At the DFT (LDA) level, gold on the palladium site in Bi2Pd4Sr (space group I4/mcm) (12.5% Au) shows a mean density of states in a window of roughly ±0.4 eV centred on EF of 0.488 states/eV per atom.
At the hybrid DFT (HSE06) level, BiAgCa (space group Cmc2_1) shows a calculated energy of the lowest unoccupied state relative to the highest occupied state of 0.121 eV.
According to DFT (r2SCAN), tin on the gallium site (11-fold site) in Ga4Mg7 (space group P-6m2) (1 in 12) has a mean density of states in a window of roughly ±0.4 eV centred on EF of 0.282 states/eV per atom.
According to DFT (PBEsol), the (110) surface of Cu4As (space group I4/m) (12.3 Å film) has a specific surface energy of 1.56 J/m2.
At the hybrid DFT (HSE06) level, gallium on the aluminum site (next to 1 As and 3 Sb) in Al3InAsSb3 (space group Amm2) (1 in 12) shows a calculated largest gap near EF of 0.961 eV and a calculated energy of the lowest unoccupied state relative to the highest occupied state of 0.961 eV.
At the PET-OMAD-S (machine-learned potential) level, Al3MoTi4 (space group I4/mmm) shows a mean atomic volume of 15.6 Å^3/atom.
At the PET-OMAD-S (machine-learned potential) level, ZrZn2Ge2 (space group Cmcm) shows a bulk modulus of 108 GPa.
At the DFT (PBEsol) level, Pt substituting for Cu in MgNi2Cu3 (space group C2/m) (1 in 18) shows a substitutional energy of -0.85 eV.
At the PBEsol+SOC level, the (100) surface of NpNi2Ge2 (space group I4/mmm) (8.0 Å film) (remark: not the ground state) shows a net spin moment of 0.71 μB/atom.
According to hybrid DFT (HSE06), a neutral vacant platinum site (12-fold site) in Pt3CaP (space group C2/m) (30-atom cell) has a mean density of states in a window of roughly ±0.4 eV centred on EF of 0.289 states/eV per atom.
At the HSEsol level, a (10-10)-oriented slab of SnMn3 (about 9 Å thick) shows a calculated band gap of 0.00 eV.
According to BEEF-vdW, a neutral vacant aluminum site in Al4PdSi (space group I4_1/amd) (48-atom cell) has a mean density of states in a window of roughly ±0.4 eV centred on EF of 0.288 states/eV per atom.
According to MACE-MPA-0 (machine-learned potential), a neutral vacant antimony site in Fe5Sb4 (space group I4/m) (27-atom cell, Fe-rich) has an E_f of 1.86 eV.
According to DFT (r2SCAN), HfZr3O8 (space group P422) has a mean atomic volume of 11.1 Å^3/atom.
At the PET-OMAD-S+D3(BJ) (machine-learned potential) level, Sn2BiSbSe6 (space group R3) shows an E_form of -0.26 eV per atom.
At the DFT (PBEsol) level, TiHfMg2P4 (space group P-1) shows a mean atomic volume of 17.5 Å^3/atom.
At the r2SCAN+D3(BJ) level, a neutral Ga vacancy in V3GaN (space group Cmcm) (30-atom cell, from the pure elements) shows an E_f of 2.85 eV.
At the PBEsol+DMFT level, NbTi2Zr3N6 (space group P3m1) shows a largest persistent d-electron local moment in the paramagnet of 0.099 μB and a largest instantaneous d-electron local moment of 1.604 μB.
At the optB88-vdW level, HfCu2Se3 (space group P2_1/m) (remark: doubtful: it includes the strain energy of another functional's geometry) shows an E_form of -0.71 eV per atom.
According to r2SCAN+D3(BJ)-ATM, a neutral vacant nitrogen site (site 2 of 3) in MoMg3N4 (space group C2/m) (48-atom cell) (remark: doubtful: differences from other cells or methods may come from unequal k-meshes, smearings or other settings) has a largest local magnetic moment (spin contribution) of 0.491 μB.
At the hybrid DFT (HSE06) level, a (110)-oriented slab of TiZrO4 (about 7 Å thick ({100} on the underlying tetragonal axes), with S for the outermost O) shows a VBM depth below vacuum of 7.52 eV.
According to DFT (r2SCAN), Ni2Zr2Sc(100) (space group P4/mbm) (10.9 Å film) has a mean density of states in a window of roughly ±0.2 eV centred on EF of 0.859 states/eV per atom.
According to HISS, Si3Ge2Sn (space group I-4m2) has a calculated minimum direct energy gap of 1.011 eV.
According to rev-vdW-DF2, a neutral V vacancy in Hf2V3Rh (space group R-3m) (24-atom cell) has a mean density of states in a window of roughly ±0.4 eV centred on EF of 1.076 states/eV per atom.
At the DFT (LDA) level, a neutral sulfur-on-tin antisite defect in a sheet of SnZrS4 (36-atom cell) (remark: doubtful) shows an EA of 5.71 eV.
According to r2SCAN+rVV10, a sheet of VNICl3 (space group P-1) (1 layer) has a calculated band gap of 1.42 eV.
At the DFT (PBEsol) level, NiCoScGe2(100) (space group I-4m2) (3.8 Å film) (remark: doubtful) shows a net spin moment of 0.00 μB/atom.
At the DFT (LDA) level, a sheet of Mg2Al2S2Se3 (space group P-3m1) (1 layer) shows a calculated band gap of 1.57 eV.
At the PET-OMat-S (machine-learned potential) level, Cd2PdMn3Ti2 (space group Fmmm) shows a θD from the mean sound velocity of 296.9 K.
At the r2SCAN+SOC level, TlBaSb(10-10) (space group P6_3mc) (12.6 Å film) shows a calculated band gap of 0.34 eV.
According to r2SCAN+D3(BJ), HfSe3 (space group P2_1/m) has an a-axis lattice constant of 5.398 angstrom, a unit-cell parameter b of 3.724 angstrom and a unit-cell parameter c of 9.457 angstrom. Experiment gives it a = 5.379 Å (295 K, powder X-ray diffraction, on the paper's own axes).
At the DFT (PBEsol) level, Ni2Ta5Ti (space group P-4m2) shows a mean atomic volume of 15.7 Å^3/atom.